Measurements on undoped PbS0.5Se0.5 (alloy, Fm-3m) find a band gap of 0.33 eV (300 K). With HSE03, we obtain for neutral Se on the S site (Se_S) in ordered PbS0.5Se0.5 [No. 166] (28-atom supercell) a calculated largest gap near E_F of 0.775 eV and a calculated electronic gap between occupied and empty levels of 0.775 eV.